{"compound": "Ag2PdCl5", "space_group": "P-1, no. 2", "method": "r²SCAN", "ρ_calc [g/cc]": 4.41, "energy above the lowest-energy combination of other phases [meV per atom]": -3, "cohesive energy (E_coh) [eV per atom]": 2.68}
{"compound": "BaAc2O4", "space_group": "I-42d", "method": "HSE06", "net magnetization [Bohr magnetons per atom]": 0.0}
{"compound": "monoclinic germanium phosphide", "expt.": "band gap 0.9 eV", "method": "HSE06", "calculated band gap Eg [eV]": 1.5}
{"compound": "Li4UZrN4", "space_group": "P-3m1, no. 164", "method": "r²SCAN", "net magnetization [Bohr magnetons per atom]": 0.2}
{"compound": "Na3LiGe2O6", "space_group": "P2_1, no. 4", "method": "HSE06", "calculated band gap Eg [eV]": 5.0}
{"compound": "LiMgCu", "space_group": "Pnma, no. 62", "method": "r²SCAN", "volume [Å³/atom]": 15}
{"compound": "KMoF4", "space_group": "C2/c", "method": "HSE06", "calculated band gap Eg [eV]": 3.7}
{"compound": "Na2LiGdBr6", "space_group": "R3, no. 146", "method": "r2SCAN+rVV10", "ΔHf [eV per atom]": -1.9}
{"compound": "SrCuBSe3", "space_group": "Cmcm, no. 63", "method": "HSE06", "ΔHf [eV per atom]": -0.8}
{"compound": "CrP (chromium monophosphide)", "space_group": "Pnma, no. 62", "method": "r²SCAN", "modulus of rigidity [GPa]": 92, "elastic modulus (E) [GPa]": 205}
{"compound": "CsCrCoP2", "space_group": "I-4m2, no. 119", "system": "double counting: fixed, kelvin: 600", "method": "PBEsol+DMFT at 600 K with a fixed double counting", "smaller of the magnetic-ion shares of the valence and conduction band edge states in DMFT, taken as 0 when no gap exists or a wide band sets it [%]": 0.0}
{"compound": "LiHoO2", "space_group": "P21/c", "method": "HSE06", "remark": "4f levels left out", "calculated band gap Eg [eV]": 5.7}